Calculated properties

1. Rb3BiF6 (R-3): DFT-r2SCAN ρ 4.06 g cm⁻³, ΔE vs. competing phases 19 meV atom⁻¹, atomization energy per atom 3.80 eV atom⁻¹
2. Lu2Hf2BS3 (P6_3/mmc): DFT-PBE ρ 9.45 g cm⁻³, ΔE vs. competing phases 33 meV atom⁻¹, atomization energy per atom 6.02 eV atom⁻¹, Fermi-level density of states 0.45 per eV per atom
3. K6Mg5(CO3)8 (R-3): r2SCAN+rVV10 heat of formation -2.11 eV atom⁻¹
4. Ca2Mn5Al3 (I4/mmm): DFT (LDA) energy gain of noncollinear order over the lowest collinear state 50.6 meV per magnetic atom, energy gain of noncollinear order at fixed geometry 52.4 meV per magnetic atom, E(lowest coplanar or collinear) − E(noncoplanar) 0.0 meV per magnetic atom, energy gain of the lowest magnetic state found (collinear or noncollinear) over the trial's own order 66.0 meV per magnetic atom, angle between moments on the nearest non-collinearly aligned neighbours 131 degrees, net magnetisation per magnetic atom with non-collinear spins allowed 1.09 Bohr magnetons
5. Sc2ZrGe2 (P4/mbm): DFT-r2SCAN heat of formation -0.80 eV atom⁻¹
6. AgBiSn2Se4 (C2/m): HSEsol calculated direct gap Eg^dir 0.41 eV, ρ 7.17 g cm⁻³, ΔE vs. competing phases 33 meV atom⁻¹
7. tantalum oxytriiodide (C2/m): r2SCAN+D4 net spin moment 0.00 μ_B/atom
8. Ca5Ni9Sn2B2 (P-6m2): DFT-r2SCAN net spin moment 0.00 μ_B/atom
9. AgTeO3 (P21/m): r2SCAN+rVV10 shear modulus of elasticity 40 GPa, tensile modulus 105 GPa
10. Sc2Ni2Ge (P4/mbm): a learned potential, on a structure that the potential relaxed and DFT didn't V_MLIP (MLIP-relaxed geometry, not DFT-relaxed) 15.57 Å3/atom, formation energy from a machine-learning potential on its own relaxed structure without DFT relaxation -0.586 eV atom⁻¹, energy relative to competing phases from a machine-learning potential, on a geometry optimized with the potential but not with DFT 136 meV atom⁻¹
11. Cs2GaH3 (Cmcm): HSEsol calculated direct gap Eg^dir 1.51 eV, ρ 3.73 g cm⁻³, ΔE vs. competing phases 28 meV atom⁻¹
12. vanadium fluorophosphate (C2/c): r2SCAN+U average volume per atom 11.6 Å3/atom
13. LaPt2Si (Cmcm), compare: mixture: DFT-PBEsol volume V from the PBE functional revised for solids (PBEsol) 19.45 Å3/atom, formation energy calculated with the PBEsol functional -1.144 eV atom⁻¹
14. Ca2Pt5B (R-3m): the learned potential PET-MAD, at its own relaxed structure and not DFT's V0 (MLIP-relaxed structure) 16.82 Å3/atom, MLIP formation energy (MLIP-relaxed structures) -0.853 eV atom⁻¹, machine-learned force field energy above the hull of competing phases at MLFF-optimised geometries 45 meV atom⁻¹
15. NaCuMn2O6 (Cmcm): r2SCAN+rVV10 (remark: the magnetic order is undecided) net spin moment 0.00 μ_B/atom
16. CsAgAu2Te2 (Cccm): r2SCAN+rVV10 net spin moment 0.00 μ_B/atom
17. MgRhCuIn (F-43m): DFT-r2SCAN net spin moment 0.00 μ_B/atom
18. HgHfS2 (R-3m): r2SCAN+rVV10 shear modulus of elasticity 19 GPa, tensile modulus 47 GPa
19. BaNd2MnS5 (I4/mcm): DFT-r2SCAN average volume per atom 23.9 Å3/atom; vs experiment: volume 23.64 Å³/atom (diffraction)
20. Mg2Pt (P-3m1): DFT-PBE ρ 7.86 g cm⁻³, ΔE vs. competing phases 116 meV atom⁻¹, atomization energy per atom 3.43 eV atom⁻¹, Fermi-level density of states 0.29 per eV per atom
21. Cs2PtAs2 (Cmcm): DFT-r2SCAN ρ 6.15 g cm⁻³, ΔE vs. competing phases 227 meV atom⁻¹, atomization energy per atom 2.99 eV atom⁻¹, Fermi-level density of states 0.67 per eV per atom
22. CsGaHP3O10 (P2/c): G0W0 with the Bethe-Salpeter equation (from r2SCAN) calculated Eg^opt (G0W0+BSE) 7.75 eV, G0W0-BSE energy of the first direct exciton 7.75 eV, calculated binding energy of the exciton associated with the optical gap 0.99 eV
23. NaAlS2 (R-3m): r2SCANh calculated direct gap Eg^dir 4.25 eV, ρ 2.66 g cm⁻³, ΔE vs. competing phases 43 meV atom⁻¹
24. LiBaSF (P4/nmm): DFT-r2SCAN average volume per atom 19.9 Å3/atom
25. CoF3 (Ccce): r2SCAN+U average volume per atom 12.6 Å3/atom; vs experiment: CoF3 (R-3c): volume 12.09 Å³/atom (diffraction)
26. TiIrGa (P6_3/mmc): DFT-PBE average volume per atom 15.0 Å3/atom
27. RbRu2O5(OH) (Cm): r2SCAN+rVV10 average volume per atom 14.9 Å3/atom
28. K4H3(BH4) (R3m): DFT-r2SCAN r2SCAN high-frequency relative permittivity 2.51
29. Ca3C4N2 (P1): DFT-r2SCAN ρ 2.53 g cm⁻³, atomization energy per atom 5.65 eV atom⁻¹
30. cubic perovskite BaVO3: r2SCAN+rVV10 highest magnetic moment on any atom 0.87 Bohr magnetons, net magnetization 0.19 T, absolute value of the spin polarization at EF 100 %, FM stabilisation energy against the most favourable competing order 13 meV per magnetic atom
31. MnBrCl (Pmn21), transition: Néel: r2SCAN+U linear response Curie-Weiss temperature from linear response -104 K, magnon velocity from linear response 5.5 km/s
32. SmNi2Ge2 (I4/mmm): DFT-PBE heat of formation -0.70 eV atom⁻¹